1. rock-salt HfC [Fm-3m]: PBEsol+SOC theoretical E_gap 0.00 eV
2. ZrSi4C3Ge2 [P3m1]: MACE-MPA-0 (machine-learned potential) (remark: without LO-TO splitting) highest phonon wavenumber at q = 0 (without LO–TO splitting) 799 1/cm
3. SnPbSeTe [#123], -3% biaxial strain parallel to (001): revTPSS average volume per atom 29.0 Å³ per atom
4. Sn₄Pt [#68], +1.5% biaxial strain parallel to (001): rSCAN average DOS within approximately ±0.2 eV of the Fermi level 0.320 states/eV per atom, energy difference ΔE with respect to the unstrained lattice 4.199 meV/atom, average in-plane normal stress (+ tensile, − compressive) 1.797 GPa
5. RuMnAs [#189]: DFT (PBEsol) average volume per atom 14.3 Å³ per atom [expt.: volume = 14.76 Å³/atom (diffraction)]
6. SnAuCuPd [#216], under an applied pressure of 5 GPa: DFT-LDA average volume per atom 15.2 Å³ per atom
7. Co₃Mn₃AsSbP [#174], under an applied pressure of 7.5 GPa: DFT (PBE) average volume per atom 12.6 Å³ per atom
8. Al₂InAs₂Sb [#44], uniaxial strain ε = -2% along [001]: HSE06 hybrid DFT theoretical E_gap 1.15 eV
9. cubic perovskite lanthanum manganite, under an applied pressure of 3 GPa: DFT (PBE) unit-cell parameter a 3.882 Å, volumetric mass density 6.867 g cm⁻³, average distance from each atom to its closest neighbor 2.102 Å, d_min(O–first shell) 1.941 Å, distance from O to its farthest first-shell neighbor 1.941 Å, volumetric change -1.604 % [expt.: LaMnO3 (phase not stated) at ambient pressure: density = 6600 kg/m³ (298 K, theoretical density from lattice constants)]
10. AlScN₂ [#156]: DFT-LDA average electronic part of the relative permittivity 5.940
11. C15 TaBe₂, under an applied pressure of 12 GPa: r2SCAN+SOC softest optical mode frequency at q = 0 (negative if unstable) 193.0 1/cm
12. ZrSeTe, 2D slab, biaxially strained in plane by -2%: PET-OMAD-S (machine-learned potential) energy difference ΔE with respect to the unstrained lattice 5.988 meV/atom, average in-plane stress σ2D (+ tensile, − compressive) -1.219 N/m
13. SiO2 [C2], at 2.5 GPa: RPBE theoretical E_gap 5.90 eV [expt.: SiO2 (amorphous, fused silica) at ambient pressure: band gap = 9.0 eV (298 K)]
14. W2ReO9 [Cmmm], -0.75% uniaxial strain along [100]: DFT-LDA (remark: doubtful) average DOS within approximately ±0.4 eV of the Fermi level 0.140 states/eV per atom
15. Sn₃TiS₈ [#166]: PET-MAD-S 1.6 (machine-learned potential) (remark: without LO-TO splitting) highest phonon wavenumber at q = 0 (without LO–TO splitting) 343 1/cm
16. NaCoMo2O8 [P-1]: PBE+U magnetic moment per atom 0.00 μB per atom
17. BiCu₂Br [#187]: DFT (PBE) average volume per atom 21.3 Å³ per atom
18. cubic strontium nickel tungstate, under an applied pressure of 2 GPa: r2SCAN meta-GGA (remark: doubtful) electron band mass 0.79 m_0
19. Pb₃Th [#221]: DFT (PBEsol) softest optical mode frequency at q = 0 (negative if unstable) 70.83 1/cm
20. orthorhombic strontium hydride: DFT (PBEsol) unit-cell parameter a 6.241 Å, lattice parameter b 3.810 Å, c-axis length 7.194 Å, volumetric mass density 3.480 g cm⁻³, average distance from each atom to its closest neighbor 2.447 Å [expt.: a = 6.361, b = 3.857, c = 7.303 Å (293 K, diffraction, on the paper's own axes), density = 3.269 g/cm³ (orthorhombic)]
21. ZrHfS₃Se [#156], (0001) in-plane biaxial strain of +3.6%, no out-of-plane cell relaxation: HSE06@PBE theoretical direct gap Eg,dir 2.405 eV
22. Ta₂NbV₂C₅ [#71]: DFT (PBE) average volume per atom 10.5 Å³ per atom
23. ε-indium monoselenide, -0.8% biaxial strain parallel to (0001): PBE+D3(BJ) average volume per atom 29.0 Å³ per atom
24. VTi₂CN₂ [#44]: PET-MAD-S 1.6 (machine-learned potential) softest optical mode frequency at q = 0 (negative if unstable) 176.7 1/cm